First-principles data

Compound  Symmetry  System  Theory  Result  measured
Ge2 N4 Si1  Pm, no. 6  -  DFT (PBEsol)  lattice parameter a 7.907 Å; length of lattice vector b 3.024 Å; lattice parameter c 7.913 Å  -
Ge1 S2  Ibam, no. 72  Al atom occupying a Ge lattice site (Al_Ge), 1-in-12 doping, with -2.4% equibiaxial strain parallel to (001)  rVV10  lattice parameter a 5.658 Å; length of lattice vector b 8.782 Å; lattice parameter c 5.971 Å; average distance from the dopant site to its 4 nearest neighbors 2.284 Å; relative change in volume per atom 0.162 %  -
CoNi  Pmmn  -  DFT (PBEsol)  lattice parameter a 2.453 Å; length of lattice vector b 3.963 Å; lattice parameter c 4.273 Å; mass per unit volume 9.404 g/cm^3; average nearest-neighbour interatomic distance 2.437 Å; shortest interatomic distance 2.436 Å  -
Ag1 C2 K1 Mo2  P-6m2, no. 187  -  DFT (PBEsol)  lattice parameter a 3.114 Å; lattice parameter c 10.83 Å  -
Co2 Si6 V1  P-3m1, no. 164  Sn atom occupying a Si lattice site (Sn_Si) (next to 1 Co, 3 Si and 3 V), sublattice concentration 1/24  DFT (PBE)  lattice parameter a 3.677 Å; lattice parameter c 10.72 Å; average distance from the dopant site to its 7 nearest neighbors 2.700 Å; relative change in volume per atom 1.919 %  -
LiBaP  P-62m  -  DFT (PBEsol)  lattice parameter a 7.553 Å; lattice parameter c 4.522 Å  -
Ba1 Fe1 O3  Pm-3m, no. 221  -  DFT-LDA  lattice parameter a 3.838 Å; mass per unit volume 7.082 g/cm^3; average nearest-neighbour interatomic distance 2.078 Å; average distance between Ba and its 12 nearest neighbours 2.714 Å  a = 3.97 Å (cubic perovskite, powder); Ba1 Fe1 O3 (perovskite type): density 6.303 g/cm³ (X-ray cell volume)
InGa2AlSb4  Pmm2  Te substituting for Sb (next to 2 Ga and 2 In), 1 in 16  DFT (PBEsol)  lattice parameter a 4.400 Å; length of lattice vector b 8.875 Å; lattice parameter c 6.261 Å; average distance from the dopant site to its 4 nearest neighbors 2.828 Å; relative change in volume per atom 1.204 %  -
Ca1 Cu4 Ge4 La1  C2/m, no. 12  -  DFT (PBE)  lattice parameter a 11.10 Å; length of lattice vector b 4.204 Å; lattice parameter c 8.383 Å  -
Pt2 S2 Se1 Te1  P3m1, no. 156  Sb atom occupying a Se lattice site (Sb_Se), sublattice concentration 1/4  rev-vdW-DF2  lattice parameter a 3.791 Å; lattice parameter c 9.715 Å; average distance from the dopant site to its 3 nearest neighbors 2.675 Å; relative change in volume per atom 0.693 %  -
ilmenite LiNbO3  -  -  DFT (PBEsol)  lattice parameter a 5.193 Å; lattice parameter c 14.16 Å  a = 5.212, c = 14.356 Å (powder, Powder X-ray Rietveld refinement)
thortveitite-type Y2Si2O7  -  In atom occupying a Si lattice site (In_Si), sublattice concentration 1/6  DFT (PBEsol)  lattice parameter a 6.816 Å; length of lattice vector b 9.155 Å; lattice parameter c 4.883 Å; average distance from the dopant site to its 4 nearest neighbors 2.010 Å; relative change in volume per atom 4.388 %  -